DFT results

In the lab, Sb2Se3 (Pnma) shows a bulk modulus of 32.7 GPa (powder, pressure-volume equation of state).
Task: estimate the r2SCAN+rVV10 result for antimonselite (Sb₂Se₃).
Answer: B_0 27 GPa

Q: What does r2SCAN give for EuB₂O₄ (Aea2)?
A: The B_0 is 77 GPa.